CsCuCdS2 in Cmme, no. 67
functional: DFT-LDA
mean electron effective mass: 0.32 m_e

LaAg2Al2 in I4/mmm
functional: SevenNet-l3i5 (machine-learned potential)
shear modulus (Hill average): 19.55 GPa
Young's modulus (Hill average): 53.72 GPa
elastic constant C11: 87.04 GPa
elastic constant C12: 55.21 GPa
elastic constant C13: 66.64 GPa
elastic constant C33: 93.38 GPa

LaCeTiAlO6 in R3
functional: DFT (PBEsol)
remark: doubtful
density of states within about 0.4 eV of the Fermi level: 0.844 states/eV per atom

CaMnF6 in R-3m, no. 166
functional: PET-OMat-S (machine-learned potential)
remark: without LO-TO splitting
highest zone-center phonon frequency: 590 cm-1

Cu2STe in P-4m2, +1.6% biaxial strain in the (100) plane
functional: SCAN
density of states within about 0.2 eV of the Fermi level: 0.616 states/eV per atom
mean Fermi velocity: 4.707 10⁵ m/s

CuPbAsO4 in P-1, no. 2
functional: r2SCAN meta-GGA
formation energy: -1.2 eV/atom

Na3PS4 (sodium thiophosphate) in Pmn21, no. 31
functional: r²SCAN+D3(BJ)
formation energy: -1.1 eV/atom

TiPdAg2 in Pmmn, no. 59
functional: EAM (force field)
volume: 17 Å³/atom

C15 ZrCo2 in Fd-3m, +0.8% uniaxial strain along [001]
functional: HISS
calculated band gap: 0.0 eV

Hg4BeSeTe4 in R3m, no. 160
functional: r2SCAN meta-GGA
formation energy: -0.2 eV/atom

ordered Ba0.5Ca0.5AgP in P-3m1, no. 164
functional: HSE06 hybrid DFT
calculated band gap: 0.6 eV

ordered YSBr0.5I0.5 in Pmm2, no. 25, on the lattice of Sc2S2BrI
functional: HSE06+D3(BJ)
lowest optical phonon at the zone centre (negative if imaginary): 29.40 cm⁻¹

Ba2SrLu4O9 in R3, no. 146
functional: MACE-MPA-0 (machine-learned potential)
elastic constant C44: 43.96 GPa
highest zone-centre vibration of the computed cell: 656.9 cm⁻¹
energy of mixing from Ba3Lu4O9 and Sr3Lu4O9 in the R3 structure: -8.485 meV/atom
Poisson's ratio (Hill average): 0.285
longitudinal speed of sound in a polycrystal: 4.908 km/s
transverse speed of sound in a polycrystal: 2.690 km/s

ordered Ba0.5Ca0.5AuAg in P-3m1, no. 164, at 8 GPa
functional: DFT (PBEsol)
lowest optical phonon at the zone centre (negative if imaginary): 52.39 cm⁻¹

BaPdAs in P-6m2, no. 187
functional: HSE06 hybrid DFT
volume: 26 Å³/atom

YNi2SiP in I4mm
functional: PBEsol+DMFT
largest lasting moment of a d shell in the paramagnet: 0.035 μB
largest instantaneous moment of a d shell: 0.972 μB
mass enhancement of the quasiparticles: 1.151

BaLaAuS3 in Cmcm
functional: SevenNet-l3i5 (machine-learned potential)
formation energy: -1.6 eV/atom

ordered MgSe0.5Te0.5 in R-3m, no. 166
functional: TASK
hole mass (harmonic mean over directions): 0.380 m_e

LaCo in R-3m, no. 166
functional: HSE06 hybrid DFT
lowest optical phonon at the zone centre (negative if imaginary): 34.72 cm⁻¹

TaNb6Zn in Pm-3, no. 200
functional: r2SCAN meta-GGA
density of states within about 0.2 eV of the Fermi level: 1.081 states/eV per atom

La3In2Ga in P-3m1, no. 164, +0.75% uniaxial strain along [11-20]
functional: HSE06 hybrid DFT
volume: 30 Å³/atom

VIr3 in Pm-3m
functional: r2SCAN meta-GGA
remark: without LO-TO splitting
highest zone-center phonon frequency: 185 cm-1

GaAl2P3 in C222
functional: DFT (PBEsol)
shear modulus (Hill average): 47.97 GPa
Young's modulus (Hill average): 121.4 GPa
Poisson's ratio (Hill average): 0.265
Vickers hardness (empirical estimate): 7.243 GPa
longitudinal speed of sound in a polycrystal: 7.140 km/s

LiLuS2 in R-3m, no. 166
functional: DFT (PBEsol)
bulk modulus: 55 GPa

BaMg2O3 in Immm, at 12 GPa
functional: rigid-ion Morse (force field)
volume: 12 Å³/atom

CdBe6S7 in R3m, no. 160
functional: PET-MAD-S 1.6+D3(BJ) (machine-learned potential)
shear modulus (Hill average): 53.25 GPa
Young's modulus (Hill average): 133.2 GPa
elastic constant C11: 165.8 GPa
elastic constant C12: 48.09 GPa
elastic constant C13: 41.85 GPa
elastic constant C33: 209.5 GPa

IrZnGa in P-62m, no. 189
functional: DFT (PBEsol)
bulk modulus: 175 GPa

TaNbAu in P4/nmm
functional: DFT (PBEsol)
phonon-limited resistivity at 300 K: 21 μΩ cm

CsCl-type ruthenium aluminide, +0.75% biaxial strain in the (110) plane
functional: r2SCAN meta-GGA
calculated band gap: 0.0 eV
observed: unstrained RuAl (Pm-3m): band gap 0 eV (metallic, no gap)

TaVWRu in P4mm, no. 99, -4.5% uniaxial strain along [110]
functional: r2SCAN meta-GGA
lowest optical phonon at the zone centre (negative if imaginary): 107.0 cm⁻¹

ordered Zr0.5Ti0.5V2Mo3 in C2/m, no. 12
functional: SevenNet-0 (machine-learned potential)
formation energy: -0.1 eV/atom

ZnPbSn2P3Sb in P1, no. 1, +0.5% biaxial strain in the (100) plane
functional: DFT (PBEsol)
lowest optical phonon at the zone centre (negative if imaginary): 50.42 cm⁻¹